DFT results

According to PET-OMat-S (machine-learned potential), Hf2ZrCN2 (space group C2/m) (chemically ordered, C2/m) has a Voigt–Reuss–Hill shear modulus of 150.6 GPa, a Young's modulus E in the Hill approximation of 373.1 GPa, a frequency of the highest optical mode at Γ in the computed cell of 619.8 cm⁻¹ and an E − E(Imm2 ordering) of -1.112 meV per atom.

At the r2SCAN meta-GGA level, cubic perovskite cesium tin bromide shows a Voigt–Reuss–Hill shear modulus of 9.88 GPa, a Young's modulus E in the Hill approximation of 25.82 GPa, a C11 of 50.70 GPa, a C12 of 7.89 GPa and a C44 of 5.54 GPa.

According to PET-OMAD-S (machine-learned potential), ZnTe (space group F-43m) has a Voigt–Reuss–Hill shear modulus of 23.38 GPa, a Young's modulus E in the Hill approximation of 60.52 GPa, a C11 of 68.88 GPa, a C12 of 39.17 GPa, a C44 of 31.68 GPa and a Poisson's ratio (Hill) of 0.294. As measured, it has a shear modulus of 23.5 GPa, a Young's modulus of 61.3 GPa (bulk sample, nanoindentation), a C11 of 71.3 GPa (cubic), a C12 of 40.8 GPa (zincblende, 298 K), a C44 of 31.3 GPa (B3, single crystal, 295 K) and a Poisson's ratio of 0.31.

According to MACE-MPA-0 (machine-learned potential), CoNiSn4 (space group P4/mmm) has a Voigt–Reuss–Hill shear modulus of 33.49 GPa, a Young's modulus E in the Hill approximation of 88.16 GPa, a C11 of 124.1 GPa, a C12 of 73.01 GPa, a C13 of 44.92 GPa and a C33 of 145.8 GPa.

According to r2SCAN meta-GGA, Mg3ZnO4 (space group Pm-3m) has a Voigt–Reuss–Hill shear modulus of 121.0 GPa, a Young's modulus E in the Hill approximation of 295.3 GPa, a relative total energy (P4/mmm phase taken as zero) of -1.74 meV per atom, a Poisson's ratio (Hill) of 0.220 and a v_L (polycrystal) of 8.682 km s⁻¹.

At the PET-OMat-S (machine-learned potential) level, B2Te5 (space group I4/m) shows a Voigt–Reuss–Hill shear modulus of 16.89 GPa, a Young's modulus E in the Hill approximation of 41.87 GPa, a C11 of 55.28 GPa, a C12 of -0.15 GPa, a C13 of 12.29 GPa and a C33 of 96.57 GPa.

According to MACE-MPA-0 (machine-learned potential), Sr2ZrSnO6 (space group Fm-3m) (on the lattice of Ba2ZrSnO6) has a Voigt–Reuss–Hill shear modulus of 75.22 GPa, a Young's modulus E in the Hill approximation of 186.0 GPa, a C11 of 231.4 GPa, a C12 of 60.84 GPa, a C44 of 69.16 GPa and a Poisson's ratio (Hill) of 0.237.

According to PET-OMat-S (machine-learned potential), TaW2MoC4 (space group Amm2) has a Voigt–Reuss–Hill shear modulus of 225.5 GPa, a Young's modulus E in the Hill approximation of 554.9 GPa, a Poisson's ratio (Hill) of 0.230, a v_L (polycrystal) of 6.938 km s⁻¹, a polycrystalline transverse sound velocity of 4.107 km s⁻¹ and a Debye temperature Θ_D from the average sound velocity of 613.6 K.

According to PET-OMat-S (machine-learned potential), Ru4GeSi3 (space group R3) has a Voigt–Reuss–Hill shear modulus of 82.87 GPa, a Young's modulus E in the Hill approximation of 216.7 GPa, a C11 of 321.0 GPa, a C12 of 133.2 GPa, a C13 of 110.7 GPa and a C33 of 335.4 GPa.

According to DFT (PBEsol), Mg4GeSiO8 (space group F-43m) (at the lattice parameters of Mg4SnSiO8) has a Voigt–Reuss–Hill shear modulus of 92.61 GPa, a Young's modulus E in the Hill approximation of 224.0 GPa, a C11 of 224.8 GPa, a C12 of 80.11 GPa and a C44 of 109.2 GPa.

According to SevenNet-0 (machine-learned potential), IrCo3Si4 (space group R3) has a Voigt–Reuss–Hill shear modulus of 70.26 GPa, a Young's modulus E in the Hill approximation of 189.2 GPa, a C11 of 284.7 GPa, a C12 of 155.5 GPa, a C13 of 161.1 GPa and a C33 of 325.9 GPa.

At the PET-OMat-S (machine-learned potential) level, In2GaAl2Sb5 (space group Imm2) shows a Voigt–Reuss–Hill shear modulus of 22.88 GPa and a Young's modulus E in the Hill approximation of 58.17 GPa.

According to SevenNet-l3i5 (machine-learned potential), Ge4STe3 (space group Pm) has a Voigt–Reuss–Hill shear modulus of 10.57 GPa, a Young's modulus E in the Hill approximation of 27.91 GPa, a Poisson's ratio (Hill) of 0.320, a v_L (polycrystal) of 2.720 km s⁻¹, a polycrystalline transverse sound velocity of 1.400 km s⁻¹ and a Debye temperature Θ_D from the average sound velocity of 155.3 K.

According to SevenNet-l3i5 (machine-learned potential), Au (gold) has a Voigt–Reuss–Hill shear modulus of 9.85 GPa, a Young's modulus E in the Hill approximation of 28.88 GPa, a Poisson's ratio (Hill) of 0.465, a v_L (polycrystal) of 2.905 km s⁻¹, a polycrystalline transverse sound velocity of 0.739 km s⁻¹ and a Debye temperature Θ_D from the average sound velocity of 95.61 K. As measured, it has a shear modulus of 27 GPa (fcc), a Young's modulus of 79 GPa, a Poisson's ratio of 0.44 (annealed), a longitudinal speed of sound of 3.24 km/s (approximate), a transverse speed of sound of 1.2 km/s (polycrystal, 295 K) and a Debye temperature of 178 K (fcc, 298 K, calorimetric).

According to MACE-MPA-0 (machine-learned potential), Cd2SnGeO6 (space group R3) has a Voigt–Reuss–Hill shear modulus of 74.52 GPa, a Young's modulus E in the Hill approximation of 192.3 GPa, a C11 of 298.2 GPa, a C12 of 133.2 GPa, a C13 of 91.97 GPa and a C33 of 192.2 GPa.

At the GFN1-xTB (tight binding) level, Ga5AlPAs5 (space group Pm) shows a Voigt–Reuss–Hill shear modulus of 28.87 GPa, a Young's modulus E in the Hill approximation of 74.08 GPa, a Poisson's ratio (Hill) of 0.283, an estimated Vickers hardness (empirical correlation) of 4.359 GPa, a v_L (polycrystal) of 4.545 km s⁻¹ and a polycrystalline transverse sound velocity of 2.500 km s⁻¹.